DFT results

Compound & Space group & Case & Theory & Remark & Atomic volume [Å³/atom] & measured \\
\hline
manganese iodide MnI$_2$ & P-3m1 & at 6 GPa & rev-vdW-DF2 & not the ground state & 27.6 & - \\
strontium zirconium titanium oxide Sr$_2$ZrTiO$_6$ & Fm-3m & - & PET-OMat-S+D3(BJ) (machine-learned potential) & - & 13.1 & - \\
ordered Cd$_{0.5}$Hg$_{0.5}$Te & P3m1 & +0.5% biaxial strain in the (0001) plane & DFT (PBEsol) & - & 34.7 & - \\
rhombohedral BaTiO$_3$ & R3m & +1.6% uniaxial strain along [0001] & rigid-ion Morse (force field) & doubtful & 13.0 & unstrained BaTiO3 (R3m): volume = 12.84 Å³/atom (diffraction) \\
CsCl-type AgLi & - & - & SevenNet-0 (machine-learned potential) & - & 16.1 & volume = 15.90 Å³/atom (diffraction) \\
ordered W$_{0.5}$Mo$_{0.5}$O$_3$ & P4mm & - & DFT (PBEsol) & - & 13.9 & - \\
ordered Na$_{0.8}$Li$_{0.2}$Br & I4/mmm & -0.5% uniaxial strain along [001] & DFT (PBE) & - & 26.2 & - \\
tin germanide SnGe$_5$ & Imm2 & +2.4% biaxial strain in the (100) plane & MACE-MPA-0 (machine-learned potential) & - & 25.9 & - \\